Calculated properties

Formula  Symmetry  Case  Method  Result  experiment
W5MoN6  P-6m2  -  r²SCAN  density ρ 14.86 g/cm^3; avg. NN distance r_NN 2.181 Å; unit-cell edge length a 2.857 Å; length of lattice vector c 17.37 Å; avg. NN distance at the W site (6 neighbors) 2.187 Å  -
NiAs-type PtBi  P63/mmc  -  GGA-PBE  density ρ 14.23 g/cm^3; avg. NN distance r_NN 2.847 Å; unit-cell edge length a 4.420 Å; length of lattice vector c 5.574 Å; avg. NN distance at the Pt site (8 neighbors) 2.877 Å  a = 4.31, c = 5.49 Å (NiAs type)
Y3In2Al3N8  Cm  -  GGA-PBEsol  density ρ 6.096 g/cm^3; avg. NN distance r_NN 2.171 Å; unit-cell edge length a 21.05 Å; lattice constant b 3.204 Å; length of lattice vector c 5.597 Å; angle β between the conventional lattice vectors a and c 95.79 deg  -
Ga4P3As  Amm2  -  LDA  density ρ 4.596 g/cm^3; avg. NN distance r_NN 2.344 Å; unit-cell edge length a 3.849 Å; lattice constant b 7.700 Å; length of lattice vector c 10.89 Å; avg. NN distance at the Ga site (4 neighbors) 2.358 Å  -
Cd3GaN  Pm-3m  -  GGA-PBEsol  density ρ 7.445 g/cm^3; avg. NN distance r_NN 2.461 Å; unit-cell edge length a 4.545 Å; avg. NN distance at the Cd site (2 neighbors) 2.273 Å  -
corundum-type In2O3  R-3c  -  GGA-PBE  density ρ 6.963 g/cm^3; avg. NN distance r_NN 2.156 Å; unit-cell edge length a 5.575 Å; length of lattice vector c 14.76 Å; avg. NN distance at the In site (6 neighbors) 2.222 Å  density = 7.31 g/cm³ (rhombohedral, calculated from the unit cell), a = 5.483, c = 14.493 Å (powder XRD)
LaZrAl8  C2/m  -  r²SCAN  density ρ 3.778 g/cm^3; avg. NN distance r_NN 2.668 Å; unit-cell edge length a 12.06 Å; lattice constant b 4.462 Å; length of lattice vector c 7.782 Å; angle β between the conventional lattice vectors a and c 110.6 deg  -
InB5N6  P-6m2  -  PBE+D3(BJ)  density ρ 3.062 g/cm^3; avg. NN distance r_NN 1.634 Å; unit-cell edge length a 2.829 Å; length of lattice vector c 19.78 Å; avg. NN distance at the In site (3 neighbors) 1.634 Å  -
LuNbO4  P-4m2  -  GGA-PBEsol  density ρ 8.467 g/cm^3; avg. NN distance r_NN 2.059 Å; unit-cell edge length a 3.526 Å; length of lattice vector c 5.236 Å; avg. NN distance at the Lu site (4 neighbors) 2.116 Å  -
HgBr  I4/mmm  -  r2SCAN+D3(BJ)  density ρ 7.663 g/cm^3; avg. NN distance r_NN 2.589 Å; unit-cell edge length a 4.640 Å; length of lattice vector c 11.29 Å; average distance from the Br site to its first coordination shell 2.589 Å  density = 7.51 g/cm³, a = 4.66 Å
Pt2Si3C3Sn2  P3m1  -  rVV10  density ρ 8.015 g/cm^3; avg. NN distance r_NN 2.101 Å; unit-cell edge length a 3.263 Å; length of lattice vector c 16.81 Å; average distance from the Pt site to its first coordination shell 2.448 Å  -
GeGa2Se2Te2  I-4m2  -  r²SCAN  density ρ 6.014 g/cm^3; avg. NN distance r_NN 2.612 Å; unit-cell edge length a 5.760 Å; length of lattice vector c 10.41 Å; avg. NN distance at the Ga site (6 neighbors) 2.790 Å  -
ordered Ba0.5Sr0.5NbO3  P4/mmm  -  GGA-PBE  density ρ 6.150 g/cm^3; avg. NN distance r_NN 2.205 Å; unit-cell edge length a 4.091 Å; length of lattice vector c 8.178 Å; avg. NN distance at the Nb site (6 neighbors) 2.045 Å  -
NbGeC2  P3m1  -  GGA-PBEsol  density ρ 6.099 g/cm^3; avg. NN distance r_NN 2.016 Å; unit-cell edge length a 3.293 Å; length of lattice vector c 21.98 Å; avg. NN distance at the Ge site (4 neighbors) 2.003 Å  -
CuO  P63mc  -  GGA-PBEsol  density ρ 5.997 g/cm^3; avg. NN distance r_NN 1.897 Å; unit-cell edge length a 3.083 Å; length of lattice vector c 5.351 Å; avg. NN distance at the Cu site (4 neighbors) 1.931 Å  CuO (tenorite, C2/c): density = 6.509 g/cm³ (X-ray)
BiAlO3  R-3  -  GGA-PBE  density ρ 5.888 g/cm^3; avg. NN distance r_NN 1.955 Å; unit-cell edge length a 5.045 Å; length of lattice vector c 21.80 Å; avg. NN distance at the Bi site (6 neighbors) 2.725 Å  BiAlO3 (perovskite, R3c): density = 8.201 g/cm³ (from unit-cell volume)
Ru5Co2MnNi2  P4/mmm  -  GGA-PBEsol  density ρ 10.90 g/cm^3; avg. NN distance r_NN 2.493 Å; unit-cell edge length a 2.954 Å; length of lattice vector c 13.89 Å; avg. NN distance at the Ru site (14 neighbors) 2.674 Å  -
ordered PbS0.25Se0.25Te0.5  C2/m  -  LDA  density ρ 8.552 g/cm^3; avg. NN distance r_NN 3.013 Å; unit-cell edge length a 14.39 Å; lattice constant b 4.349 Å; length of lattice vector c 7.532 Å; angle β between the conventional lattice vectors a and c 100.0 deg  -
ordered Ta0.5Nb0.5Sb  Imm2  -  GGA-PBEsol  density ρ 10.38 g/cm^3; avg. NN distance r_NN 2.772 Å; unit-cell edge length a 3.687 Å; lattice constant b 3.711 Å; length of lattice vector c 12.10 Å; avg. NN distance at the Sb site (6 neighbors) 2.781 Å  -
LiMg2Pt  Fm-3m  biaxial ε_∥ = -1%, (001) plane  GGA-PBEsol  density ρ 6.494 g/cm^3; avg. NN distance r_NN 2.751 Å; distance from platinum to the closest atom in its first coordination shell 2.751 Å; distance from platinum to the furthest atom in its first coordination sphere 2.751 Å; ε_⊥ (normal to the (001) plane) 1.401 %  -
WReS4  P-6m2  -  PBE+D3(BJ)  density ρ 8.055 g/cm^3; avg. NN distance r_NN 2.401 Å; unit-cell edge length a 3.147 Å; length of lattice vector c 11.98 Å; avg. NN distance at the Re site (6 neighbors) 2.395 Å  -
FeAl2O4  Fd-3m  -2% uniaxial strain along [110]  GGA-PBE  density ρ 4.208 g/cm^3; avg. NN distance r_NN 1.934 Å; distance from aluminum to the closest atom in its first coordination shell 1.920 Å; distance from aluminum to the furthest atom in its first coordination sphere 1.949 Å; mean strain normal to the load axis 0.631 %  unstrained FeAl2O4 (hercynite spinel, Fd-3m): density = 4.258 g/cm³
face-centered cubic Pd  -  -  GGA-PBE  density ρ 11.57 g/cm^3; avg. NN distance r_NN 2.785 Å; unit-cell edge length a 3.939 Å; d_min(Pd–any atom) 2.785 Å  density = 12.02 g/cm³ (cubic, 293 K), a = 3.888 Å (face-centred cubic, 300 K, x-ray diffraction)
SrAl2SnO6  P-3m1  -  GGA-PBE  density ρ 4.754 g/cm^3; avg. NN distance r_NN 1.940 Å; unit-cell edge length a 3.529 Å; length of lattice vector c 11.54 Å; avg. NN distance at the Sn site (8 neighbors) 2.213 Å  -